Calculated properties

rhombohedral MnSnTi2O6 [R3, #146]
functional: SCAN
magnetic moment: 0.50 μB/atom

orthorhombic Ru3Co [Pmm2, #25], in the unit cell of Ru3Rh
functional: DFT-PBEsol
magnetic moment: 0.14 μB/atom

monoclinic Fe3CoPd8 [P2/m, #10]
functional: DFT (LDA)
magnetic moment: 1.14 μB/atom

orthorhombic RuRhCo2 [Cmmm, #65], biaxial ε∥ = +0.8%, (001) plane
functional: RPBE
magnetic moment: 0.54 μB/atom

L10 NiFe [P4/mmm], -3% biaxial strain in the (001) plane
functional: DFT-PBE
magnetic moment: 1.50 μB/atom
experiment: unstrained Fe0.5Ni0.5 (alloy, Fm-3m): saturation moment per atom 1.69 μB (experimental value quoted from Swartzendruber et al.)

TiNb2MoCo8 [P-4m2], -2% biaxial strain in the (100) plane
functional: DFT (r2SCAN)
remark: doubtful
magnetic moment: 1.05 μB/atom

monoclinic MnFeNi2 [C2/m, #12]
functional: rSCAN
remark: not the ground state
magnetic moment: 1.93 μB/atom

trigonal TiVS4 [P-3m1, #164], (0001) biaxial strain, ε∥ = -2.4%, ε⊥ = 0
functional: PBE+D3(BJ)
magnetic moment: 0.07 μB/atom